Simulation summary

Formula; Space group; System; Method; Remark; Result; lab value
Y(CO3)(OH); Fdd2, no. 43; -; G0W0 with spin-orbit coupling; -; computed band gap 8.5 eV; -
Sc2TcZn; Fm-3m; -; GGA-PBEsol; -; mean atomic volume 17 Å³/atom; -
NaGaSeS; Fmmm, no. 69; -; r²SCAN+rVV10; -; mean atomic volume 21 Å³/atom; -
Zn2ScNbO6; R3, no. 146; -; r²SCAN; -; "density 5.44 g cm⁻³; decomposition energy (negative if stable) 55 meV per atom; cohesive energy Ec 5.64 eV atom⁻¹"; -
MgSiTe5; I-4, no. 82; -; r²SCAN; -; electronic dielectric permittivity εel (r2SCAN meta-GGA) 11.60; -
zinc silicon nitride (ZnSiN2); Pmc21, no. 26; -; HSE; -; computed band gap 4.2 eV; -
HfIrSn4; P4/nbm, no. 125; -; r²SCAN; -; magnetization M 0.0 Bohr magnetons per atom; -
LiAuC2; P-6m2, no. 187; -; HSE; -; computed band gap 2.0 eV; -
WReTe2; Pm, no. 6; -; LDA; -; enthalpy of formation 0.0 eV atom⁻¹; -
Ba2MgZnS4; Cm, no. 8; -; r²SCAN+rVV10; -; mean atomic volume 25 Å³/atom; -
CaAlGe; P63mc, no. 186; -; GGA-PBEsol; -; "density 3.44 g cm⁻³; total DOS at the Fermi energy 0.35 per eV per atom"; -
Ti2O3(C2O4); C2/m, no. 12; gap: HSE06, wavelength: 589, thickness: 500; r²SCAN+rVV10 with independent particles and HSE06's gap; -; ε∞ (IPA) 4.02; -
hexagonal lanthanum oxysulfide; -; -; r²SCAN; -; "pressure coefficient of the highest zone-center phonon frequency 2.33 cm⁻¹ per GPa; −∂ln ω/∂ln V of the highest-frequency phonon at Γ 0.60; pressure slope dν/dP of the highest-wavenumber Raman band 2.74 cm⁻¹ per GPa; minimum Grüneisen parameter of zone-center modes above 50 cm⁻¹ 0.60; bulk modulus B under hydrostatic conditions 105 GPa; highest Γ-point phonon frequency without LO–TO splitting 408 1/cm"; -
MgCdSn2O6; R3, no. 146; -; HSE; -; enthalpy of formation -1.8 eV atom⁻¹; -
chalcostibite copper antimony disulfide; Pnma, no. 62; -; r²SCAN+D4; -; mean atomic volume 21 Å³/atom; volume 20.69 Å³/atom (diffraction)
SrC6H; R3m; -; r²SCAN+rVV10; -; mean atomic volume 11 Å³/atom; -
Ba2MgCl6; Fm-3m, no. 225; temperature: 600, doping: 21; r²SCAN's bands with HSE06's correction to the gap (with spin-orbit coupling); -; computed Eg with SOC (negative values indicate band overlap) 5.50 eV; -
ordered Hf0.5Ti0.5N; P63/mmc, no. 194; -; r²SCAN; -; "density 9.88 g cm⁻³; decomposition energy (negative if stable) 51 meV per atom; cohesive energy Ec 7.03 eV atom⁻¹; total DOS at the Fermi energy 0.03 per eV per atom"; -
CuScSe2; P3m1, no. 156; -; r²SCAN; -; enthalpy of formation -1.3 eV atom⁻¹; -
TlMo6S8; R-3, no. 148; -; r²SCAN; -; "transport spin polarization (negative if minority spins dominate) 0.0 %; ωp,min over all directions 1.37 eV; largest principal plasma frequency 1.42 eV; ρ × λ 40.1 10⁻¹⁶ Ω m²; resistivity–mean free path product along the most favorable axis 39.0 10⁻¹⁶ Ω m²; (ρλ)_max (worst axis) 42.6 10⁻¹⁶ Ω m²"; -
LaAcGa2O6; R32, no. 155; -; r²SCAN; -; "ε_inf 4.58; lowest Γ-point optical vibrational wavenumber -38 1/cm; highest optical phonon frequency for q → 0 including the nonanalytic term 717 1/cm"; -
Cs2MgF4; I4/mmm; -; r²SCAN; without LO-TO splitting; maximum zone-center phonon frequency (no LO-TO splitting) 465 1/cm; -
NaLiTiS3; Cm, no. 8; -; HSE; -; Heyd–Scuseria–Ernzerhof (HSE06) energy gap Eg 2.27 eV; -
HfAsI; P3m1, no. 156; -; r²SCAN+D4; -; "electron effective mass for density of states calculations 4.33 mₑ; minimum interband spacing to the next-higher band over near-edge electron states 0.93 eV; smallest principal value of the conduction-band effective mass tensor 0.83 mₑ; electron effective mass in the heaviest direction 2.53 mₑ; CB to CB+1 separation ΔE at the CBM k-point 1.35 eV; density of states effective mass of holes mdh 4.16 mₑ"; -
SrHgF4; I4/mcm, no. 140; -; GGA-PBEsol; -; enthalpy of formation -2.7 eV atom⁻¹; -
Nb7Se2; I4/mmm, no. 139; -; isotropic Eliashberg theory in r²SCAN; -; isotropic Migdal–Eliashberg critical temperature 4.6 K; -
Rb2KAu3As2; R-3m, no. 166; -; r²SCAN+rVV10; -; enthalpy of formation -0.5 eV atom⁻¹; -
LaAl2Ge2; P-3m1; -; r²SCAN; -; r2SCAN square-wire resistivity ρ (w = 8 nm, T = 300 K) 29.4 uOhm cm; -
Ti2NiCu; Pmm2, no. 25; -; r²SCAN; -; "maximum on-site magnetic moment 0.38 μ_B; abs(P(EF)) 59 %"; -
Pb4SCl6; Imm2; -; r²SCAN+rVV10; without LO-TO splitting; maximum zone-center phonon frequency (no LO-TO splitting) 294 1/cm; -
Mg2GeS4; Pnma; -; r²SCAN; -; enthalpy of formation -1.2 eV atom⁻¹; -
CdSnGeS4; I-4, no. 82; -; r²SCAN; -; ε_inf 8.57; -